Calculated properties

niobium oxide Nb2O5 in P2/m, monoclinic / PBE / calculated electronic band gap: 1.7 eV [experiment: band gap = 3.1 eV (monoclinic, powder, diffuse reflectance spectroscopy)]
Hf2N2S in P63/mmc / PBEsol / calculated electronic band gap: 0.8 eV
hexagonal BN, initial symmetry P63/mmc / GW (G0W0 from PBE) / calculated electronic band gap: 5.1 eV [experiment: band gap = 6.4 eV (hexagonal, approximate)]
cadmium lead oxide CdPbO2 in P4mm, tetragonal / PBE0@PBE / calculated electronic band gap: 3.1 eV
MoP in P63/mmc, started as P63/mmc / PBEsol / calculated electronic band gap: 0.0 eV [experiment: MoP (P-6m2): band gap = 0 eV (a metal, no gap)]
Co2Ni2Cu intermetallic in R3m, rhombohedral, ε_biax = -0.75% in the (0001) plane / PBEsol / calculated electronic band gap: 0.0 eV
Ag2H2OS in Pm, monoclinic / PBE / calculated electronic band gap: 0.0 eV
Rb2SeCl3I3 in R3m, rhombohedral, under 2 GPa pressure / PBE / calculated electronic band gap: 1.0 eV